Measurements on Ir (phase not stated) find a work function of 5.4 eV (zero-temperature intercept of linear fit in T). When the (243) facet of cubic iridium (Ir) (Fm-3m, no. 225) (vicinal to (111), no surface reconstruction) is calculated with RPBE on rescaled PBEsol geometries (remark: not checked against measurements), the work function is 5.0 eV.
In experiments on the (112) surface of Cu (Fm-3m), the work function is 4.53 eV (fcc, (112) face). We ran LDA on rescaled PBEsol geometries on the (112) facet of cubic copper (Cu) (Fm-3m, no. 225) (vicinal to (111), no surface reconstruction) (remark: not checked against measurements) and found that its work function is 4.9 eV.
Experimentally, Al3Ta (phase not stated) has a work function of 3 eV (1500 K, approximate). When the (100) facet of tetragonal tantalum trialuminide (Al3Ta) (I4/mmm, no. 139) (axes: 3.8 × 3.8 × 8.6 Å) is calculated with RPBE//rev-vdW-DF2 (remark: not checked against measurements), the work function is 4.2 eV.
When Al(111) under 1.5% of biaxial tension is calculated with RPBE, the work function is 3.9 eV.
When the (211) facet of tetragonal vanadium trialuminide (VAl3) (I4/mmm, no. 139) (outer planes as cut: V/Al/Al/Al at depths of 0.0/0.4/0.8/1.2 Å, axes: 3.8 × 3.8 × 8.3 Å) is calculated with RPBE//rev-vdW-DF2 (remark: not checked against measurements), the work function is 3.8 eV.
We ran rev-vdW-DF2 on the (211) facet of cubic AlMo3 (Pm-3n, no. 223) (outer planes as cut: Al2Mo2/Mo2/Mo2/Al2Mo2 at depths of 0.0/0.5/1.5/2.0 Å) (remark: not checked against measurements) and found that its work function is 4.1 eV.
When MoSi2 (I4/mmm) is measured, the work function is 4.5 eV. When the (103) surface of MoSi2 (I4/mmm) (axes: 3.2 × 3.2 × 7.9 Å) is calculated with optB88-vdW//rev-vdW-DF2 (remark: not checked against measurements), the work function is 4.8 eV.
As measured, Ni2Si (Pnma) has a work function of 4.79 eV (polycrystal). When the (110) facet of orthorhombic dinickel silicide (Ni2Si) (Pnma, no. 62) (outer planes as cut: Si/Ni/Ni/Ni at depths of 0.0/0.1/0.5/0.8 Å, axes: 5.0 × 3.7 × 7.0 Å) is calculated with optB88-vdW//rev-vdW-DF2 (remark: not checked against measurements), the work function is 5.1 eV.
When W3Si surface alloy on W(110), confined to the top layer is calculated with GGA-PBEsol (remark: the added element's arrangement is assumed), the work function is 4.8 eV.
We ran RPBE on rescaled PBEsol geometries on the (3 -1 1) face of cubic titanium mononitride (TiN) (Fm-3m, no. 225) (miscut from (100), not reconstructed, energetically preferred edge in PBEsol at the middle of the chemical potential range, most undercoordinated atom nitrogen with 3 neighbors, 0.5 N atoms per period above the bulk-plus-terrace count) (remark: not checked against measurements) and found that its work function is 4.3 eV.
When Pd2Si (P-62m) is measured, the work function is 5.1 eV. When the (0001) facet of hexagonal palladium silicide (Pd2Si) (P-62m, no. 189) (outer planes as cut: Pd3Si2/Pd3Si/Pd3Si2/Pd3Si at depths of 0.0/1.7/3.5/5.2 Å) is calculated with r2SCAN+rVV10//rev-vdW-DF2 (remark: not checked against measurements), the work function is 4.5 eV.
As measured, PtSi (Pnma) has a work function of 5.4 eV (300 K). When the (111) facet of orthorhombic platinum silicide (PtSi) (Pnma, no. 62) (outer planes as cut: Si/Pt/Pt/Si at depths of 0.0/0.8/1.1/1.9 Å, axes: 5.7 × 3.6 × 6.0 Å) is calculated with optB88-vdW//rev-vdW-DF2 (remark: not checked against measurements; the surface reconstructs far from this termination), the work function is 5.0 eV.
When Pt(111) surface is calculated with RPBE, the work function is 5.5 eV.
We ran RPBE//rev-vdW-DF2 on the (10-12) facet of hexagonal Al5W (P6_322, no. 182) (outer planes as cut: Al2/Al2/AlW/Al2 at depths of 0.0/0.5/1.0/1.5 Å) (remark: not checked against measurements) and found that its work function is 4.2 eV.
Experimentally, the (111) surface of Rh (Fm-3m) has a work function of 5.46 eV (single crystal, (111) face, recommended value from a review of measurements). We ran RPBE//rev-vdW-DF2 on the (111) facet of cubic rhodium metal (Rh) (Fm-3m, no. 225) (remark: not checked against measurements) and found that its work function is 5.0 eV.
We ran r2SCAN+rVV10 on rescaled PBEsol geometries on the (5 5 -1) face of cubic nickel monoaluminide (NiAl) (Pm-3m, no. 221) (miscut from (110), not reconstructed, energetically preferred edge in PBEsol at the middle of the chemical potential range, most undercoordinated atom aluminum with 7 neighbors, 0.5 Al atoms per period above the bulk-plus-terrace count) (remark: not checked against measurements) and found that its work function is 4.8 eV.
Measurements on TaSi2 (P6222) find a work function of 4.71 eV (298 K). We ran optB88-vdW//rev-vdW-DF2 on the (10-11) facet of hexagonal tantalum disilicide (TaSi2) (P6_422, no. 181) (outer planes as cut: TaSi/Si/Si/Si at depths of 0.0/0.5/1.1/1.2 Å) (remark: not checked against measurements) and found that its work function is 4.3 eV.
When the (102) facet of orthorhombic rhodium silicide (RhSi) (Pnma, no. 62) (outer planes as cut: Si/Rh/Si/RhSi at depths of 0.0/0.3/0.4/0.8 Å, axes: 5.6 × 3.1 × 6.4 Å) is calculated with rev-vdW-DF2 (remark: not checked against measurements), the work function is 4.9 eV.
When the (110) surface of Mo3Si (Pm-3n) (outer planes as cut: Mo2/Si2/Mo2/Mo2 at depths of 0.0/0.9/1.7/2.6 Å) is calculated with rev-vdW-DF2 (remark: not checked against measurements), the work function is 4.2 eV.
When Ta(110) under 1.5% of biaxial tension is calculated with r2SCAN+rVV10, the work function is 4.9 eV.
In experiments on Pt2Si (I4/mmm), the work function is 5.6 eV. We ran rev-vdW-DF2 on the (110) facet of tetragonal diplatinum silicide (Pt2Si) (I4/mmm, no. 139) (outer planes as cut: Si/Pt2/Si/Pt2 at depths of 0.0/1.4/2.8/4.2 Å, axes: 4.0 × 4.0 × 6.0 Å) (remark: not checked against measurements) and found that its work function is 4.6 eV.
In experiments on ZrSi2 (Cmcm), the work function is 3.9 eV (approximate mid-value of reported values). When the (110) facet of orthorhombic zirconium disilicide (ZrSi2) (Cmcm, no. 63) (outer planes as cut: Si/Si/Zr/Zr at depths of 0.0/0.7/1.2/2.0 Å, axes: 3.7 × 14.8 × 3.7 Å) is calculated with r2SCAN+rVV10//rev-vdW-DF2 (remark: not checked against measurements), the work function is 4.9 eV.
We ran r2SCAN+rVV10//rev-vdW-DF2 on the (110) facet of cubic AlPd (P2_13, no. 198) (outer planes as cut: Al/AlPd/Pd/Pd at depths of 0.0/0.7/1.4/1.7 Å) (remark: not checked against measurements) and found that its work function is 4.7 eV.
Experimentally, Be (hcp, P63/mmc) has a work function of 4.98 eV. We ran r²SCAN on the (11-20) facet of hexagonal beryllium (Be) (P6_3/mmc, no. 194) (slab thickness 15.8 Å, stepped termination, in-plane cell 3.57 Å × 7.84 Å) and found that its work function is 4.2 eV.